Simulation summary

| compound | space group | system | observed | functional | remark | result |
|---|---|---|---|---|---|---|
| AgTaO(SeO3)2 | Cmcm | holes | - | r2SCAN + SOC | The holes are so heavy that they may hop rather than move in bands, which the calculation assumes | Seebeck coefficient at 900 K (doping 1e+18 per cm³) 798 μV/K; Seebeck coefficient at 900 K (doping 1e+19 per cm³) 600 μV/K; Seebeck coefficient at 900 K (doping 1e+20 per cm³) 401 μV/K; Seebeck coefficient at 900 K (doping 1e+21 per cm³) 198 μV/K |
| NaH2AsO4·H2O | P21/m | electrons | - | r2SCAN + SOC | - | Seebeck coefficient at 900 K (doping 1e+18 per cm³) -562 μV/K; Seebeck coefficient at 900 K (doping 1e+19 per cm³) -365 μV/K; Seebeck coefficient at 900 K (doping 1e+20 per cm³) -180 μV/K |
| CdZn$_{4}$Te$_{5}$ | P3m1 | mobile holes (h⁺) | - | HSE06 + SOC | - | Seebeck coefficient at 600 K (doping 1e+18 per cm³) 425 μV/K; Seebeck coefficient at 600 K (doping 1e+19 per cm³) 234 μV/K; Seebeck coefficient at 600 K (doping 1e+20 per cm³) 104 μV/K |
| Ag2BeSnS4 | I-42m | - | - | DFT-r2SCAN | - | strongest infrared line 447 cm-1; strongest infrared line's intensity 1247 km/mol; total infrared intensity 2677 km/mol; highest polar longitudinal frequency 557 cm-1 |
| RbErS2 | R-3m | - | - | r2SCAN+rVV10 and r2SCAN | - | electron Frohlich coupling 1.92; electron polaron binding 68 meV; electron polaron mass 0.78 m_e; hole Frohlich coupling 2.30; hole polaron binding 82 meV; hole polaron mass 1.3 m_e |
| tetradymite (Bi$_{2}$Te$_{2}$S) | R$\bar{3}$m | - | - | HSE06 + SOC | - | undoped carriers of each sign (300 K) 9.4e+16 per cm³; undoped carriers of each sign (600 K) 2.1e+18 per cm³; undoped carriers of each sign (900 K) 9.1e+18 per cm³ |
| Ag$_{5}$(PO$_{4}$)F$_{2}$ | Amm2 | - | - | HSE06 + SOC | - | undoped Seebeck coefficient (900 K) -465 μV/K |
| scheelite HfGeO$_{4}$ | - | XPS O 1s signal | - | DFT-HSE06 | - | binding energy from the valence band top 526.98 eV |
| BaZr$_{4}$(PO$_{4}$)$_{6}$ | R$\bar{3}$ | XPS Zr 3d signal, reference: zirconium, in space group 194 | - | DFT-r2SCAN | - | binding energy from the valence band top 180.32 eV; binding energy shift 1.52 eV; initial state part of the shift -1.16 eV; screening part of the shift 2.68 eV |
| SrCr$_{2}$SnO$_{6}$ | R3 | - | - | r2SCAN+U and HSE06 | - | strongest infrared line 451 cm-1; strongest infrared line's intensity 2516 km/mol; total infrared intensity 8183 km/mol; highest polar longitudinal frequency 729 cm-1 |
| K$_{2}$Pb$_{2}$Ge$_{2}$O$_{7}$ | P$\bar{3}$ | conduction electrons | - | HSE06 + SOC | - | Seebeck coefficient at 300 K (doping 1e+18 per cm³) -491 μV/K; Seebeck coefficient at 300 K (doping 1e+19 per cm³) -296 μV/K; Seebeck coefficient at 300 K (doping 1e+20 per cm³) -123 μV/K; Seebeck coefficient at 300 K (doping 1e+21 per cm³) -40 μV/K |
| ZnBeS$_{2}$ | R3m | - | - | DFT-r2SCAN | - | largest longitudinal e 0.11 C/m²; largest longitudinal d 1.0 pC/N; largest shear d 2.0 pC/N; size of hydrostatic d 0.1 pC/N; largest longitudinal g 14.0 mV m/N; largest thickness coupling k2 0.1 % |
| RbAgTe | P6$_{3}$/mmc | - | - | r2SCAN+rVV10 | - | rms displacement at 298 K (Rb, c) 0.134 Å; rms displacement at 298 K (Rb, perpendicular to c) 0.149 Å; rms displacement at 298 K (Ag, c) 0.163 Å; rms displacement at 298 K (Ag, perpendicular to c) 0.128 Å; rms displacement at 298 K (Te, c) 0.162 Å; rms displacement at 298 K (Te, perpendicular to c) 0.109 Å |
| K2Ta4O11 | R-3c | - | - | DFT-r2SCAN | - | rms displacement at 298 K (K, c) 0.109 Å; rms displacement at 298 K (K, perpendicular to c) 0.091 Å; rms displacement at 298 K (Ta, c) 0.054 Å; rms displacement at 298 K (Ta, perpendicular to c) 0.072 Å; rms displacement at 298 K (O, c) 0.076 Å; rms displacement at 298 K (O, perpendicular to c) 0.085 Å |
| Ba4Te3Se | Cmmm | at 300 K | - | r2SCAN+rVV10 | - | cubic forces at classical thermal displacements percent of harmonic 20; four phonon percent of heat carrying phonons scattering 15; tunnelling percent of conductivity 3 |
| KYW2O8 | C2/c | at 300 K | thermal conductivity 3.3 W/(m K) (295 K) | DFT-r2SCAN | - | lattice thermal conductivity 2.6 W/(m K); isotopically pure lattice thermal conductivity 2.6 W/(m K); lattice thermal conductivity in 100 nm grains 2.1 W/(m K); lattice thermal diffusivity 1.1 mm²/s; isochoric heat capacity 2.38 MJ/(m³ K); heat capacity weighted anharmonic linewidth percent of frequency 2.0 |
| c-Zr$_{3}$N$_{4}$ | I$\bar{4}$3d | mobile holes (h⁺) | - | HSE06 + SOC | - | Seebeck coefficient at 300 K (doping 1e+18 per cm³) 519 μV/K; Seebeck coefficient at 300 K (doping 1e+19 per cm³) 324 μV/K; Seebeck coefficient at 300 K (doping 1e+20 per cm³) 152 μV/K; Seebeck coefficient at 300 K (doping 1e+21 per cm³) 51 μV/K |
| CuSO$_{4}$ | C2/c | - | - | DFT-r2SCAN | - | mean phonon frequency (Cu) 203 cm-1; mean phonon frequency (S) 674 cm-1; mean phonon frequency (O) 525 cm-1 |
| La2OS2 | P21/c | electrons | - | HSE06 + SOC | - | Seebeck coefficient at 600 K (doping 1e+18 per cm³) -729 μV/K; Seebeck coefficient at 600 K (doping 1e+19 per cm³) -531 μV/K; Seebeck coefficient at 600 K (doping 1e+20 per cm³) -334 μV/K; Seebeck coefficient at 600 K (doping 1e+21 per cm³) -146 μV/K |
| double perovskite Ca$_{3}$TeO$_{6}$ | - | conduction electrons | - | r2SCAN + SOC | - | Seebeck coefficient at 300 K (doping 1e+18 per cm³) -429 μV/K; Seebeck coefficient at 300 K (doping 1e+19 per cm³) -239 μV/K; Seebeck coefficient at 300 K (doping 1e+20 per cm³) -102 μV/K; Seebeck coefficient at 300 K (doping 1e+21 per cm³) -45 μV/K |
| Li$_{4}$TaNb$_{3}$O$_{12}$ | R3 | XPS O 1s signal | - | DFT-HSE06 | - | binding energy from the valence band top 526.15 eV |
| BaVO2(PO4) | P21/c | holes | - | r2SCAN + SOC | - | Seebeck coefficient at 600 K (doping 1e+18 per cm³) 744 μV/K; Seebeck coefficient at 600 K (doping 1e+19 per cm³) 546 μV/K; Seebeck coefficient at 600 K (doping 1e+20 per cm³) 349 μV/K; Seebeck coefficient at 600 K (doping 1e+21 per cm³) 158 μV/K |
| Cu2WSe4 | P-42m | holes | - | HSE06 + SOC | - | Seebeck coefficient at 300 K (doping 1e+18 per cm³) 563 μV/K; Seebeck coefficient at 300 K (doping 1e+19 per cm³) 367 μV/K; Seebeck coefficient at 300 K (doping 1e+20 per cm³) 189 μV/K; Seebeck coefficient at 300 K (doping 1e+21 per cm³) 72 μV/K |
| Ag$_{4}$SnP$_{10}$ | R3m | - | - | HSE06 + SOC | - | undoped conductivity over relaxation time (a, 300 K) 0.67 ×10¹⁸ per Ω m s; undoped conductivity over relaxation time (a, 600 K) 1.8 ×10¹⁸ per Ω m s; undoped conductivity over relaxation time (a, 900 K) 3.2 ×10¹⁸ per Ω m s; undoped conductivity over relaxation time (c, 300 K) 0.49 ×10¹⁸ per Ω m s; undoped conductivity over relaxation time (c, 600 K) 1.3 ×10¹⁸ per Ω m s; undoped conductivity over relaxation time (c, 900 K) 2.4 ×10¹⁸ per Ω m s |